Computed values

crystal, symmetry, case, method, remark, result, expt.
Na6ZnSn2, C2/m, +2.4% biaxial strain in the (010) plane, GGA-PBEsol, -, a 10.23 Å; unit-cell parameter b 5.386 Å; lattice constant c 9.460 Å; density ρ 2.838 g/cm³; nearest-neighbor distance averaged over all atoms 3.001 Å; shortest bond length from Zn to its first coordination sphere 2.582 Å, "Na6ZnSn2 (C2/m): a = 10.077, b = 5.473, c = 9.316 Å (single crystal, 293 K, single-crystal X-ray diffraction, on the paper's own axes)"
orthorhombic TiSO5, No. 62, -, r²SCAN, doubtful, electron effective mass 1.11 m0, -
tetragonal MnFePtPd, No. 99, -, MACE-MPA-0 (machine-learned potential), not the ground state, average volume per atom 15 Å³ per atom, -
Al2Te3, P-3m1, -2.4% uniaxial strain along [11-20], PBE+D3(BJ), -, a 3.974 Å; lattice constant c 9.808 Å; density ρ 5.491 g/cm³; nearest-neighbor distance averaged over all atoms 2.727 Å; shortest bond length from Al to its first coordination sphere 2.678 Å; distance from aluminum to the furthest atom in its first coordination sphere 2.978 Å, "unstrained Al2Te3 (disordered-vacancy wurtzite type, P63mc): density = 4.54 g/cm³"
orthorhombic ZnTeO4, No. 62, -, MACE-MPA-0 (machine-learned potential), -, formation enthalpy -1.1 eV atom⁻¹, -
orthorhombic MgGeN2, No. 33, +3% biaxial strain in the (001) plane, GGA-PBEsol, -, electron effective mass 0.23 m0, -
monoclinic Ti2IrRuSi4, No. 6, -, GGA-PBE, -, "near-Fermi-level density of states (DOS, window half-width ≈ 0.2 eV) 0.606 states/eV per atom", -
monoclinic AuAlSb4O12, No. 10, -0.8% biaxial strain in the (010) plane, GGA-PBE, -, a 4.535 Å; unit-cell parameter b 9.412 Å; lattice constant c 5.205 Å; density ρ 6.749 g/cm³; nearest-neighbor distance averaged over all atoms 2.025 Å; shortest bond length from O to its first coordination sphere 1.967 Å, -
rhombohedral Al3Ga3WO12, No. 146, -, GGA-PBE, doubtful, electron effective mass 4.74 m0, -
t-Te, -, -, GGA-PBE, -, a 4.490 Å; lattice constant c 5.949 Å; density ρ 6.121 g/cm³, "a = 4.45, c = 5.91 Å (hexagonal (trigonal symmetry)), density = 6.24 g/cm³ (hexagonal-rhombohedral, 293 K)"
AgCu2Sn, R3m, at 8 GPa, r²SCAN, -, a 4.371 Å; lattice constant c 21.54 Å; density ρ 9.887 g/cm³; nearest-neighbor distance averaged over all atoms 2.578 Å; shortest bond length from Cu to its first coordination sphere 2.534 Å; distance from copper to the furthest atom in its first coordination sphere 3.177 Å, -
tetragonal BaSrHf2O6, No. 123, at 5 GPa, PBE0, -, theoretical minimum direct band gap 6.247 eV, -
rhombohedral BaAl2HfO6, No. 155, -, r²SCAN, -, average volume per atom 11 Å³ per atom, -
hexagonal Sc5FeSb3, No. 193, -, GGA-PBE, doubtful, magnetization M 0.1 μ_B/atom, -
tetragonal Hf2ZrSiO8, No. 115, -, GGA-PBE, -, average volume per atom 11 Å³ per atom, -
SiC, Pmm2, +2.4% biaxial strain in the (010) plane, GFN1-xTB (tight binding), -, average volume per atom 12 Å³ per atom, unstrained SiC (R3m): volume = 10.33 Å³/atom (diffraction)
Y3Sc4InN8, Pm, at 1.5 GPa, GGA-PBE, -, distance from scandium to the furthest atom in its first coordination sphere 2.434 Å; relative volume variation -0.854 %, -
SnO2, Pbca, -, HSEsol, -, theoretical minimum direct band gap 2.897 eV, SnO2 (P42/mnm): band gap = 3.7 eV (n-type)
trigonal Ga2InSb3, No. 156, -, PET-MAD-S 1.6 (machine-learned potential), -, C44 22.21 GPa; isotropic Poisson ratio (VRH) 0.266; Vickers hardness HV from an empirical formula 3.767 GPa; aggregate compressional wave velocity VP 3.758 km s⁻¹; shear sound speed (polycrystalline) 2.122 km s⁻¹; Debye temperature from elastic wave velocities 223.8 K, -
orthorhombic Sr2OCl2, No. 65, -, GLLB-SC, doubtful, mh* (harmonic average over directions) 2.867 m0, -
tetragonal AuCuBr2, No. 115, -, RPBE+D3, -, electron effective mass 0.17 m0, -
MoSTe, -, nanosheet, GGA-PBE, -, work function φ 4.4 eV, -
tetragonal ordered Sc0.5Ga0.5N, No. 123, -, GGA-PBEsol, -, average volume per atom 10 Å³ per atom, -
Ba3Zr2S7, I4/mmm, -, r2SCAN+D3(BJ)-ATM, -, average volume per atom 27 Å³ per atom, "volume = 26.55 Å³/atom (295 K, diffraction)"
tetragonal ordered Ga0.875Al0.125N, No. 115, -, HSE06@PBE, -, theoretical minimum direct band gap 3.251 eV, -
Ti3SiC4, P-43m, -, GGA-PBE, -, electron effective mass 0.69 m0, -
tetragonal CaCoNiP2, No. 119, +3.6% uniaxial strain along [001], optB86b-vdW, -, "near-Fermi-level density of states (DOS, window half-width ≈ 0.2 eV) 0.722 states/eV per atom; spin polarization ratio near the Fermi energy -30.94 %; maximum atom-resolved spin moment 0.602 Bohr magnetons", -
Hf2ZrVSe8, P-3m1, -2% biaxial strain in the (0001) plane, PBE+D3(BJ), -, theoretical bandgap 0.0 eV, -
orthorhombic PdNiGe2, No. 26, -2.25% uniaxial strain along [010], PW91, -, "near-Fermi-level density of states (DOS, window half-width ≈ 0.2 eV) 0.247 states/eV per atom", -
cubic MgScAgTl, No. 216, -, PET-OMat-S (machine-learned potential), -, average volume per atom 21 Å³ per atom, -
trigonal MoPtSeTe3, No. 156, -, rev-vdW-DF2, -, density ρ 8.560 g/cm³; nearest-neighbor distance averaged over all atoms 2.681 Å; a 3.604 Å; lattice constant c 12.98 Å; mean bond length between the Pt site and its 6 nearest neighbours 2.640 Å, -
rhombohedral Co5Mo3, No. 155, on the lattice of W5Mo3, DFT-LDA, -, magnetization M 0.3 μ_B/atom, -